PBEsol run on tetragonal TiHfPb2O6 (space group #99) finished: lowest optical phonon at the zone centre (negative if imaginary) = 38.78 cm⁻¹, mean electronic relative permittivity = 6.560, long-wavelength refractive index (mean over directions) = 2.561, birefringence (extraordinary less ordinary index) = -0.082
r²SCAN run on WMoS6 (space group P4/mmm) finished: density = 3.867 g/cm³, mean distance to the nearest neighbour = 2.327 Å, lattice constant a = 4.662 Å, lattice constant c = 9.330 Å, mean distance from the S site to its 2 nearest neighbours = 2.331 Å
PBEsol run on rhombohedral CuZn2GeO4 (space group #160) finished: density of states within about 0.2 eV of the Fermi level = 0.362 states/eV per atom
MACE-MPA-0 (machine-learned potential) run on RuNbN2 (space group I41/amd) finished: formation energy = -0.25 eV per atom
PBE run on monoclinic RhRu (space group #12), (100) plane strained biaxially by -0.8% finished: volume = 13.7 Å³ per atom
AM05 run on gamma-Si3N4, sheared by +1.8% between the [001] and [110] axes finished: energy relative to the unstrained cell = 2.818 meV/atom, shear stress = 6.031 GPa
r²SCAN run on ZnSnO3 (space group P2/c), -3% biaxial strain in the (001) plane finished: volume = 10.6 Å³ per atom
PW91 run on HfCr (space group P-6m2) finished: net magnetic moment = 1.10 μB per atom
r²SCAN+rVV10 run on rhombohedral Ge2BiSbSe5 (space group #160) finished: formation energy = -0.25 eV per atom
PW91 run on In2GaAl3S9, sheet, on the lattice of In2GaSb3S9 (remark: doubtful) finished: electron affinity = 4.76 eV
PET-OMAD-S (machine-learned potential) run on SiGe7 (space group P3m1), -1.5% uniaxial strain along [0001] finished: lowest optical phonon at the zone centre (negative if imaginary) = 50.25 cm⁻¹
PET-OMat-S (machine-learned potential) run on trigonal VCrP2 (space group #164) finished: shear modulus (Hill average) = 129.1 GPa, Young's modulus (Hill average) = 311.4 GPa, elastic constant C11 = 258.4 GPa, elastic constant C12 = 80.09 GPa, elastic constant C13 = 146.9 GPa, elastic constant C33 = 405.4 GPa
PBE run on cubic TiO2 (space group #227) finished: calculated band gap = 3.27 eV [lab value: TiO2 (anatase, I41/amd): band gap 3.2 eV]
SevenNet-0 (machine-learned potential) run on trigonal NbTi2N3 (space group #164) finished: lowest optical phonon at the zone centre (negative if imaginary) = 103.7 cm⁻¹
MACE-MPA-0 (machine-learned potential) run on cubic Sc3HfN4 (space group #221), +3% uniaxial deformation along [001] finished: volume = 11.6 Å³ per atom
r²SCAN+rVV10 run on GeTe, sheet finished: electron affinity = 3.46 eV
PBE+U run on tetragonal Zn3Fe4V5O16 (space group #115) finished: formation energy = -2.06 eV per atom
PBE0@PBE run on monoclinic ZnHg2Te3 (space group #5), (001) plane strained biaxially by -1% finished: calculated smallest direct gap = 1.922 eV
rev-vdW-DF2 run on rhombohedral NiMnSe2 (space group #160) finished: volume = 19.6 Å³ per atom
SCAN run on orthorhombic CoNiMn2 (space group #25) finished: density of states within about 0.2 eV of the Fermi level = 1.092 states/eV per atom, mean Fermi velocity = 2.061 10⁵ m/s, spin polarisation near the Fermi level = 9.57 %, largest spin moment on one atom = 2.979 μB
PBE+U run on orthorhombic CuSeO4 (space group #63) finished: net magnetic moment = 0.17 μB per atom
PET-OMat-S (machine-learned potential) run on tetragonal AgLuS2 (space group #141) finished: volume = 21.4 Å³ per atom
PET-MAD-S 1.6 (machine-learned potential) run on Sn7Ge2Si7 (space group P3m1) finished: elastic constant C44 = 23.26 GPa, Poisson's ratio (Hill average) = 0.289, Vickers hardness (empirical estimate) = 4.295 GPa, longitudinal speed of sound in a polycrystal = 4.576 km/s, transverse speed of sound in a polycrystal = 2.494 km/s, elastic Debye temperature = 277.4 K
PET-OMat-S (machine-learned potential) run on tetragonal Ga3Ni9C (space group #123), (001) plane strained biaxially by -0.75% finished: energy relative to the unstrained cell = 0.909 meV/atom, mean in-plane stress, positive in tension = -1.751 GPa